Simulation summary

Compound, Space group, Case, Method, Calculated band gap [eV], experiment
GeTiO4, "P2_1/c, #14", in the unit cell of GeSiO4, revPBE, 2.08, -
CdSO4, "Cmcm, #63", -, DFT-LDA, 3.09, -
β-HgS, F-43m, on the lattice of CdS, HSE, 0.30, "HgS (F-43m): optical gap 0.54 eV (film, absorption edge from transmission and reflection)"
ZrS2, "P2_1/c, #14", -, GGA-PBEsol, 0.53, ZrS2 (phase not stated): band gap 1.68 eV (indirect)
Cs2LiInF6, "Fm-3m, #225", -, HSE06@PBE, 7.42, -
TiO2, "P4_2/nmc, #137", -, r2SCANh, 3.68, "TiO2 (anatase, I41/amd): band gap 3.25 eV"
InGaAl2O6, "R3, #146", -, PW91, 3.11, -
In2AlGaN3As, "Cm, #8", -, r²SCAN, 0.00, -
rhombohedral BaTiO3, "R3m, #160", "+3% shear, axes [0001] and [11-20]", PBEsol0, 4.52, "unstrained BaTiO3 (tetragonal, P4mm): band gap 3.26 eV (298 K)"
6H-ZnS, P63mc, -, optB86b-vdW, 1.98, band gap 3.84 eV (6H)
B2 NiAl, -, in the unit cell of IrAl, TPSS, 0.00, "unstrained NiAl (CsCl structure, Pm-3m): band gap 0 eV (metallic, no gap)"
Hf3Si3N8, "P-6, #174", -, GGA-PBE, 2.18, -